ordered Sr0.5Ca0.5Zn2P2 (C2/m); HSE06+D3(BJ) (remark: doubtful: it includes the strain energy of another functional's geometry); formation energy referenced to the P-3m1 phases of CaZn2P2 and SrZn2P2: 5.856 meV/atom
VAl(110) slab (P4/mmm), 3.8 Å thick; DFT-PBE; γ_surf: 1.8 J/m^2
NaLaOSe(11-20) slab (R3m), 10.0 Å thick; DFT (r2SCAN) (remark: doubtful: it includes the strain energy of another functional's geometry); γ_surf: 0.5 J/m^2
rock-salt LiCl (Fm-3m); DFT-PBE; cell length a: 5.145 Å; density: 2.068 g/cc; average nearest-neighbor distance: 2.572 Å; mean nearest-neighbour (NN) distance of chlorine for a coordination number of 6: 2.572 Å [observed: a = 5.13 Å (rock-salt (B1), 298 K), density 2.073 g/cm³ (rock salt, 295 K, X-ray density)]
Ga3AlAs2PSb (Pm); PET-OMat-S (machine-learned potential); V/N: 24 A^3/atom
MoSSe (P3m1); PBE+D3(BJ); computed largest spacing between adjacent energy levels near the Fermi level: 0.345 eV; computed ε(lowest unoccupied) − ε(highest occupied): 0.345 eV [observed: MoSSe (P3m1): band gap 1.96 eV (film, 1 layer, 13 K, scanning tunnelling spectroscopy)]
FeCu4Al5 (P4/mmm), Ru dopant on a Fe site (Ru_Fe), 1 in every 4 substituted; DFT-PBE; DOS near E_F (about ±0.4 eV): 0.300 states/eV per atom
rock-salt ZrN (Fm-3m), (001) surface, 6.8 Å film; DFT-PBE (remark: doubtful: it includes the strain energy of another functional's geometry); γ_surf: 1.3 J/m^2